First-principles data

Mg4STe3 (R3m, rhombohedral); optPBE-vdW; volume 31.4 Å³/atom
Zr3Pt6Fe2Co intermetallic (C2/m, monoclinic); BEEF-vdW; volume 15.9 Å³/atom
Pb2Ge2STe3 (R3m, rhombohedral); hybrid DFT (HSE06); volume 29.3 Å³/atom
rock-salt calcium oxide, (110) biaxial strain, ε = -2%; DFT (PBEsol); volume 13.2 Å³/atom; vs observed: unstrained CaO (Fm-3m): volume = 13.95 Å³/atom (298 K, diffraction)
RbLi2Bi intermetallic (Fm-3m, cubic); hybrid DFT (HSE06); volume 26.6 Å³/atom
zinc-blende beryllium sulfide; DFT (r2SCAN); volume 14.5 Å³/atom
Rb2GeF2Cl4 (I4/mmm, tetragonal); DFT (LDA); volume 22.3 Å³/atom
Ti4ZrN4 (I4/m), -4.5% biaxial strain in the (001) plane; hybrid DFT (HSE06); volume 10.3 Å³/atom
NiRh2 intermetallic (Immm, orthorhombic); DFT (LDA); volume 12.3 Å³/atom
rubidium lithium yttrium chloride RbLi2YCl6 (R-3, rhombohedral), at a pressure of 4 GPa; SG4; volume 24.2 Å³/atom
rubidium zinc arsenide RbZnAs (P6_3/mmc, hexagonal); vdW-DF-cx; volume 27.7 Å³/atom
carbon dioxide (CO2) (C222_1, orthorhombic); DFT (PBEsol); volume 7.9 Å³/atom; vs observed: CO2 (Pa-3): volume = 14.82 Å³/atom (150 K, diffraction)
Rb2Zn2AsSb (P-6m2); WC; volume 30.7 Å³/atom
TiAgGa intermetallic (P4/nmm, tetragonal); hybrid DFT (HSE06); volume 16.6 Å³/atom
lanthanum yttrium oxide La3YO (Pm-3m, cubic); SevenNet-l3i5 (machine-learned potential); volume 28.2 Å³/atom
calcium fluoride (CaF2) (Fm-3m, cubic); vdW-DF-cx; volume 13.5 Å³/atom; vs observed: volume = 13.50 Å³/atom (100 K, diffraction)
LiYSSe (R3m, rhombohedral); DFT (LDA); volume 20.2 Å³/atom
strontium silver telluride SrAg2Te2 (P-3m1, trigonal); DFT (r2SCAN); volume 29.5 Å³/atom
Rb2TeS2 (Cmc21); DFT (LDA); volume 29.2 Å³/atom
VRh (P4/mmm); DFT (LDA); volume 12.9 Å³/atom; vs observed: volume = 13.58 Å³/atom (diffraction)
Mg3Cu2 intermetallic (P-3m1, trigonal); DFT (r2SCAN); volume 18.0 Å³/atom
barium yttrium oxide BaY2O2 (I4/mmm, tetragonal); MACE-MPA-0 (machine-learned potential); volume 30.0 Å³/atom
LuGaB2O6 (R-3); DFT (PBEsol); volume 9.9 Å³/atom
Tl2Au2Se3S (Amm2), -1.2% uniaxial strain along [010]; DFT (PBEsol); volume 25.4 Å³/atom
Zn3PI3 (Pm, monoclinic), -2.4% axial strain in the [100] direction; PET-OMat-S (machine-learned potential); volume 30.7 Å³/atom
Mg4BiSbN6 (Cm, monoclinic); r2SCAN+D3(BJ); volume 13.8 Å³/atom
B4PAsSb2 (Pmm2, orthorhombic); PET-MAD-S 1.6 (machine-learned potential); volume 15.2 Å³/atom
SrCaNI (P-3m1, trigonal); DFT (LDA); volume 23.2 Å³/atom
L12 titanium trialuminide (Pm-3m, cubic), (001) biaxial strain, ε = -0.5%; DFT (PBEsol); volume 15.3 Å³/atom
calcium platinum nickel germanide Ca2PtNiGe2 (P-4m2, tetragonal); DFT (PBEsol); volume 19.7 Å³/atom
La6Cu2SiGeSe14 (P3); HISS+SOC; volume 25.6 Å³/atom
rubidium lanthanum gold bromide RbLaAu2Br6 (R3, rhombohedral); DFT (r2SCAN); volume 33.0 Å³/atom